DFT results

We ran r2SCAN+rVV10 on Pd_Co in WMoRu5Co intermetallic (Amm2) (site fraction 1/4) and found that its N(E) within ~0.4 eV of EF is 0.808 states/eV per atom.

We ran HSE12s on the (001) surface of WCr intermetallic (P4/nmm) (slab thickness = 12.0 Å) and found that its theoretical bandgap energy is 0.00 eV.

Measurements on Fe2Si (P-3m1) find a = 3.978, c = 5.069 Å (single crystal, single-crystal X-ray diffraction). We ran r²SCAN on diiron silicide (Fe2Si) (P-3m1) (remark: doubtful) and found that its lattice constant a is 3.904 Å and its c is 4.821 Å.

We ran GGA-PBEsol on the (10-10) surface of WRh5 intermetallic (P-62m) (slab thickness = 4.1 Å) and found that its N(E) within ~0.2 eV of EF is 1.633 states/eV per atom.

When the (110) surface of FeCo4Pt5 (Pmmm) (8.6 Å film) is calculated with GGA-PBEsol, the N(E) within ~0.2 eV of EF is 1.096 states/eV per atom, the degree of spin polarisation around EF is -60.67 % and the largest local spin magnetic moment μ_spin is 3.081 μ_B.

We ran r²SCAN on Ca_Y (15-fold site) in Mn5Si3-type Y5Si3 (with 5% calcium) and found that its N(E) within ~0.4 eV of EF is 0.558 states/eV per atom.

We ran WC on vanadium replacing Mo in Mo2Ga2C (molybdenum gallium carbide) (P6_3/mmc) (with 25% vanadium) and found that its N(E) within ~0.4 eV of EF is 0.476 states/eV per atom.

When neutral V_Ni (6-fold site) in LaNi3Cu intermetallic (Imma) (periodic cell with 30 atoms) is calculated with WC, the N(E) within ~0.4 eV of EF is 0.919 states/eV per atom.